Calculated properties

* cubic InS in F-43m, #216: optB88-vdW cell volume per atom 31.1 A^3/atom; vs experiment: InS (Pnnm): volume 23.29 Å³/atom (diffraction)
* monoclinic MgAg2Al2 in C2/m, #12, under 3 GPa pressure: r2SCAN cell volume per atom 16.8 A^3/atom
* Mg3Zn2Sn in P4/mmm: r2SCAN+rVV10 cell volume per atom 19.2 A^3/atom
* orthorhombic SnO in Pmn21, #31, (001) in-plane biaxial strain of -2%: rVV10 cell volume per atom 19.5 A^3/atom; vs experiment: unstrained SnO (P4/nmm): volume 17.48 Å³/atom (diffraction)
* orthorhombic CsSnH in Ama2, #40: optB86b-vdW cell volume per atom 33.0 A^3/atom
* wurtzite CdS: PBEsol cell volume per atom 24.8 A^3/atom; vs experiment: volume 25.12 Å³/atom (diffraction)
* rhombohedral BaRh2Sn in R-3m, #166: r2SCAN+D3(BJ)-ATM cell volume per atom 25.0 A^3/atom
* rhombohedral ordered Hg0.2Cd0.8S0.2Se0.8 in R3m, #160: r2SCAN+rVV10 cell volume per atom 27.8 A^3/atom